Simulation summary

Cs3Tl2Br5Cl2 (I4/mmm)
functional: r2SCAN+rVV10
volume per atom: 39 Å³ per atom

Cu3Au-type Ag$_{3}$Au
functional: DFT (r2SCAN)
real relative permittivity (n² − k²) at 633 nm: -17
dielectric loss factor ε″ at 633 nm wavelength: 1.8

CsRbNa$_{2}$S$_{2}$ (P4mm)
functional: r2SCAN+rVV10
convex hull distance ΔE$_{hull}$: 6 meV atom⁻¹
cohesive energy: 2.98 eV atom⁻¹
D$_{calc}$: 3.19 g/cm3

NpO2(SeO3) (P21/m)
functional: r2SCAN+rVV10
computed lowest direct bandgap: 0.99 eV
computed energy gap including spin-orbit interaction: 0.67 eV

Sc$_{3}$Zn$_{3}$O (Fd-3m)
functional: DFT (r2SCAN)
imaginary dielectric function ε$_{2}$ (interband only) at 0.5 eV: 50
imaginary dielectric function ε$_{2}$ (interband only) at 0.75 eV: 37
imaginary dielectric function ε$_{2}$ (interband only) at 1 eV: 30
imaginary dielectric function ε$_{2}$ (interband only) at 1.25 eV: 34
imaginary dielectric function ε$_{2}$ (interband only) at 1.5 eV: 32
imaginary dielectric function ε$_{2}$ (interband only) at 2 eV: 15

C$_{16}$H$_{13}$BN$_{2}$ (P2$_{1}$)
functional: r2SCAN+rVV10
volume per atom: 9 Å³ per atom

YNi$_{4}$Zn (F-43m)
functional: DFT (r2SCAN)
shear modulus G: 57.1 GPa
elastic modulus (E): 152 GPa
Poisson's ratio ν: 0.33
D$_{calc}$: 8.05 g/cm3
bulk modulus of elasticity: 151 GPa
universal elastic anisotropy index: 0.07

YAgSnSe3 (Cmcm)
functional: hybrid DFT (HSE06)
computed energy gap: 1.4 eV

K2Cu(SO4)2·6H2O (P21/c)
functional: r2SCAN shifted to the HSE06 gap
absorption threshold for vertical transitions at α = 1 μm⁻¹: 5.87 eV
computed absorption onset relative to the band gap: 1.35 eV
absorption threshold for vertical transitions at α = 10 μm⁻¹: 9.88 eV
direct absorption coefficient at 589 nm: 0.00 per μm
ideal PCE at 0.5 μm absorber thickness (direct transitions only): 0.0 %

LaAg2Au2 (I4/mmm)
functional: DFT (r2SCAN)
position of the reflectivity dip: 670 nm
dip reflectance: 55 %

C28H18N6 (P-1)
functional: r2SCAN+rVV10
electron DOS mass m$_{de}$: 1.7 m_0
effective density of states at the conduction band edge at room temperature: 5.4e+19 per cm³
ΔE to next CB: 2.45 eV
effective mass of holes: 2.9 m_0
m$_{dh}$*: 4.5 m_0
effective DOS N$_{v}$ (T = 300 K): 2.4e+20 per cm³

Ti$_{6}$Fe$_{7}$Al$_{16}$ (Fm-3m)
functional: DFT (r2SCAN)
zz component of the Ti electric-field-gradient tensor in its principal axis system: 3.91 ×10²¹ V/m²
η of the EFG at Ti: 0.00
modulus of the titanium nuclear quadrupole coupling e²Qq/h: 23.3 MHz
frequency of the uppermost Ti NQR line: 5.00 MHz

Sc2TiP3 (C2/m)
functional: DFT (r2SCAN)
optical reflectivity R at 450 nm: 42 %
optical reflectivity R at 550 nm: 43 %
optical reflectivity R at 633 nm: 41 %
optical reflectivity R at 650 nm: 41 %

RaMn$_{2}$Sb$_{2}$ (I4/mmm)
functional: r2SCAN+rVV10
valence-band separation E$_{v1}$ − E$_{v2}$ within the VBM spin channel: 0.09 eV

Mg$_{3}$Ir$_{2}$In$_{2}$ (R-3m)
functional: DFT (r2SCAN)
average atomic basin volume of magnesium from Bader analysis: 6.3 Å3
average atomic basin volume of iridium from Bader analysis: 34.4 Å3
average atomic basin volume of indium from Bader analysis: 21.6 Å3

Sr$_{8}$Pd$_{3}$Ag$_{2}$ (Cmmm)
functional: DFT (r2SCAN)
worst-axis resistivity scaling figure of merit ρ$_{0}$ × λ: 37.9 ×10⁻¹⁶ Ω m²

BaAgF5 (C2/c)
functional: r2SCAN shifted to the HSE06 gap
computed absorption onset relative to the band gap: 1.06 eV
absorption threshold for vertical transitions at α = 10 μm⁻¹: 3.21 eV
direct absorption coefficient at 589 nm: 0.11 per μm
ideal PCE at 0.5 μm absorber thickness (direct transitions only): 5.2 %

YIrH$_{6}$ (R-3m)
functional: DFT (r2SCAN)
bulk modulus B: 85 GPa

Y$_{5}$Al$_{3}$ (P6$_{3}$/mcm)
functional: DFT (r2SCAN)
zz component of the Al electric-field-gradient tensor in its principal axis system: 2.52 ×10²¹ V/m²
η of the EFG at Al: 0.32
modulus of the aluminum nuclear quadrupole coupling e²Qq/h: 8.95 MHz
frequency of the uppermost Al NQR line: 2.63 MHz

Tl$_{4}$Dy$_{3}$ScS$_{8}$ (R-3m)
functional: r2SCAN+rVV10 shifted to the HSE06 gap
remark: 4f levels left out
computed absorption onset relative to the band gap: 1.26 eV
absorption threshold for vertical transitions at α = 10 μm⁻¹: 3.51 eV
direct absorption coefficient at 589 nm: 0.0052 per μm
ideal PCE at 0.5 μm absorber thickness (direct transitions only): 3.1 %

Zr$_{2}$Rh$_{5}$In (Pbam)
functional: DFT (r2SCAN)
volume per atom: 16 Å³ per atom

Y5Pt2In (I4/mcm)
functional: DFT (r2SCAN)
total spin moment M$_{spin}$ with spin–orbit coupling (SOC): 0.60 μB per formula unit

Sc$_{4}$MgAgIn$_{2}$ (R-3m)
functional: DFT (r2SCAN)
optical reflectivity R at 450 nm: 46 %
optical reflectivity R at 550 nm: 51 %
optical reflectivity R at 633 nm: 54 %
optical reflectivity R at 650 nm: 54 %

K$_{2}$Li$_{2}$NpO$_{4}$ (C2/m)
functional: DFT (r2SCAN)
average electron effective mass: 8.40 m_0

MgAg$_{6}$Zn$_{3}$ (P2$_{1}$/m)
functional: DFT (r2SCAN)
shortest Ag–Zn bond length: 2.67 Å
smallest silver–silver separation d$_{min}$: 2.82 Å
shortest Mg–Ag bond length: 2.84 Å

Ta$_{3}$Nb$_{6}$Mo (P2$_{1}$/m)
functional: DFT (r2SCAN)
shortest Nb–Mo bond length: 2.77 Å
smallest niobium–niobium separation d$_{min}$: 2.79 Å
shortest Ta–Nb bond length: 2.82 Å

Au$_{4}$Zn$_{3}$Al (I4/mmm)
functional: DFT (r2SCAN)
real relative permittivity (n² − k²) at 633 nm: -15
dielectric loss factor ε″ at 633 nm wavelength: 21

C6H8CaN2O8S2 (P-1)
functional: r2SCAN+rVV10 shifted to the HSE06 gap
refractive index at 589 nm for light polarized at 17° to a: 1.57
refractive index at 589 nm at 37° to the c axis: 1.96
refractive index at 589 nm at 58° to the c axis: 2.15

Nb$_{4}$GaSb$_{2}$ (I4/mcm)
functional: DFT (r2SCAN)
D(E$_{F}$) with spin-orbit interaction: 0.35 per eV per atom

MnBe$_{12}$ (I4/mmm)
functional: DFT (r2SCAN)
position of the reflectivity dip: 540 nm
dip reflectance: 46 %

Ca3ZnAl (Cmcm)
functional: DFT (r2SCAN)
free-carrier plasma energy without interband screening: 3.89 eV
unscreened plasma energy (minimum over polarisation directions): 3.75 eV
lowest plasmon excitation energy: 10.96 eV
quasi-static Q$_{LSPR}$ (−ε$_{1}$/ε$_{2}$) at 633 nm: 1.0
total solar absorptance of an opaque surface: 34 %
T$_{lum}$ (film thickness 10 nm): 47 %

iodargyrite (AgI)
functional: r2SCAN+rVV10
E$_{f}$: -0.2 eV atom⁻¹
observed: formation enthalpy = -62 kJ/mol (at 298 K, from a thermochemical table)